First-principles data

Co4Ni3Cu in P2/m, -1% uniaxial deformation along [010] by GGA-PBEsol => volume 10 Å³ per atom
AgPdSn in F-43m by PET-OMat-S (machine-learned potential) => volume 21 Å³ per atom
AuSi4Sb2 in C2/m, under biaxial strain of +1% in the (001) plane by r²SCAN => volume 22 Å³ per atom
AgCu3Au3In in P-6m2, under 6 GPa pressure by MACE-MPA-0 (machine-learned potential) => volume 16 Å³ per atom
Ag7Zr6F31 in R-3, -1% uniaxial deformation along [11-20] by r²SCAN => volume 12 Å³ per atom; vs expt.: unstrained Ag7Zr6F31 (R-3): volume = 12.61 Å³/atom (diffraction)
Ba2ScS4 in I4/mmm by r²SCAN => volume 28 Å³ per atom
Ti5In4 in I4/mmm by GGA-PBEsol => volume 19 Å³ per atom
Ga4Al4N5As3 in P3m1 by GGA-PBEsol => volume 14 Å³ per atom
Mg2Pd6B in Fm-3m by PET-MAD-S 1.6 (machine-learned potential) => volume 15 Å³ per atom
BSc3N4 in Imm2 by GAM => volume 13 Å³ per atom
ordered Mg0.5Hg0.5S0.25Te0.75 in P3m1 by r²SCAN => volume 32 Å³ per atom
NiAs-type IrSn in P63/mmc by HSE => volume 19 Å³ per atom; vs expt.: volume = 19.05 Å³/atom (diffraction)
Na2PbSiSe4 in I-42m by r²SCAN => volume 27 Å³ per atom
V5AlC2 in Immm by GGA-PBEsol => volume 11 Å³ per atom
Ba3Sc2Cr2As2O5 in I4/mmm, under biaxial strain of -1% in the (100) plane by r²SCAN => volume 18 Å³ per atom
Sc2Te3 in Fddd, under 1.5 GPa pressure by r²SCAN => volume 29 Å³ per atom; vs expt.: Sc2Te3 (Fddd) at ambient pressure: volume = 29.41 Å³/atom (298 K, diffraction)
Sc2OsCu in P4/mmm by PET-OMat-S (machine-learned potential) => volume 17 Å³ per atom
SnZrO3 in Amm2 by vdW-DF => volume 15 Å³ per atom
Ir3Co4 in Immm, at 9 GPa by GGA-PBEsol => volume 12 Å³ per atom
RuPt in Pmma by GGA-PBEsol => volume 14 Å³ per atom
Lu3PBi2 in P-3m1, under biaxial strain of -2.25% in the (0001) plane by PET-OMat-S (machine-learned potential) => volume 26 Å³ per atom
ordered Si0.5Ge0.5 in P3m1 by PET-OMat-S (machine-learned potential) => volume 22 Å³ per atom
Sc4HfTaCo6 in I4/mmm by GGA-PBEsol => volume 15 Å³ per atom
CsBe4As3 in P4/mmm by AM05 => volume 18 Å³ per atom